Calculated properties

| compound | space group | system | method | remark | mean atomic volume [Å3/atom] | experiment |
|---|---|---|---|---|---|---|
| Cl3 F1 K2 V1 | Immm, no. 71 | spins alternating (110) planes | DFT (PBEsol) | - | 22 | - |
| Zr8Cu2AsP | P4/m | at 5 GPa | r2SCAN meta-GGA | - | 18 | - |
| PF3 | P63mc | at 4 GPa | rev-vdW-DF2 | - | 13 | - |
| Bi1 Lu2 P1 | P4/nmm, no. 129 | - | r2SCAN+SOC | - | 28 | - |
| X2 phase yttrium oxyorthosilicate | - | +0.5% biaxial strain in the (010) plane | r2SCAN meta-GGA | - | 14 | unstrained Y2SiO5 (C2/c): volume 13.32 Å³/atom (diffraction) |
| AgNiIn2 intermetallic | P3m1, no. 156 | - | r2SCAN meta-GGA | - | 19 | - |
| BaFeO2H | P4/mmm | spins parallel | DFT (PBEsol) | - | 12 | - |
| Mg3MnO4 | Pmmm | -0.8% biaxial strain in the (010) plane | DFT (PBEsol) | - | 10 | - |
| Sr3Ca3Sn10 intermetallic | C2, no. 5 | - | DFT (PBEsol) | - | 29 | - |
| Rh4NiCu intermetallic | P3m1, no. 156 | -1.6% uniaxial strain along [0001] | PET-OMat-S (machine-learned potential) | - | 13 | - |
| Cd6 S5 Te1 | R3, no. 146 | at 6 GPa | DFT (PBEsol) | - | 24 | - |
| TiN | I4/mmm | - | r2SCAN meta-GGA | - | 10 | TiN (Fm-3m): volume 9.51 Å³/atom (diffraction) |
| Mn6Fe3Co2Ni intermetallic | Cm, no. 8 | Cm order with 67% unlike pairs | DFT (PBEsol) | - | 10 | - |
| titanium nickel antimonide (TiNi2Sb) | Fm-3m, no. 225 | - | SevenNet-0 (machine-learned potential) | - | 14 | - |
| carbon diselenide | Pa-3, no. 205 | at 3 GPa | r2SCAN+rVV10 | - | 24 | - |
| 3R graphite (carbon) | - | - | DFT-LDA | - | 8 | volume 8.74 Å³/atom (diffraction) |
| Hf3 Se3 Te5 Zr1 | P3m1, no. 156 | at 2 GPa | r2SCAN+D3(BJ) | - | 27 | - |
| FeCo8 intermetallic | I4/mmm, no. 139 | - | EAM (force field) | - | 11 | - |
| Ti2Rh2In | P4/mbm | - | r2SCAN meta-GGA | - | 16 | - |
| Ga1 Mg1 N3 Si1 | Cc, no. 9 | +1% biaxial strain in the (001) plane | SevenNet-l3i5 (machine-learned potential) | - | 11 | - |
| C26H16Se2 | P2/c, no. 13 | - | SevenNet-0+D3(BJ) (machine-learned potential) | doubtful: it relaxed to a cell whose proportions differ from the given one's by over 8% | 11 | - |
| Zr6GeBi2 | P-6 | - | r2SCAN meta-GGA | - | 23 | - |
| Mn3Pt intermetallic | Pm-3n, no. 223 | spins up-up-down | DFT (PBEsol) | - | 12 | Mn3Pt (Pm-3m): volume 14.08 Å³/atom (diffraction) |
| Hf1 Na1 Nb1 O6 Sr1 | F-43m, no. 216 | - | SOGGA11 | - | 13 | - |
| Nb2VMn3 intermetallic | P6_3/mmc, no. 194 | spins parallel | rVV10 | doubtful | 14 | - |
| strontium chromium fluoride (SrCrF4) | I4/mcm, no. 140 | spins alternating (101) planes | r2SCAN meta-GGA | - | 15 | SrCrF4 (I4/mcm): volume 14.64 Å³/atom (diffraction) |
| potassium strontium mercury antimonide (KSrHgSb) | P-43m, no. 215 | - | DFT (PBEsol) | - | 33 | - |
| gray arsenic | R-3m, no. 166 | +2% uniaxial strain along [1-100] | vdW-DF3-opt2 | - | 22 | unstrained As (R-3m): volume 21.30 Å³/atom (4 K, diffraction) |
| lanthanum nickel ruthenium germanide (LaNiRuGe2) | I-4m2, no. 119 | - | HSE12 | - | 18 | - |
| Ga1 In3 P3 Sb1 | Cm, no. 8 | -1.5% uniaxial strain along [010] | DFT (PBEsol) | - | 26 | - |
| calcium scandium niobium oxide (Ca2ScNbO6) | P4/mmm, no. 123 | - | PET-OMat-S (machine-learned potential) | - | 13 | - |
| Na2IrF6 | P-31m | - | DFT (PBEsol) | - | 14 | - |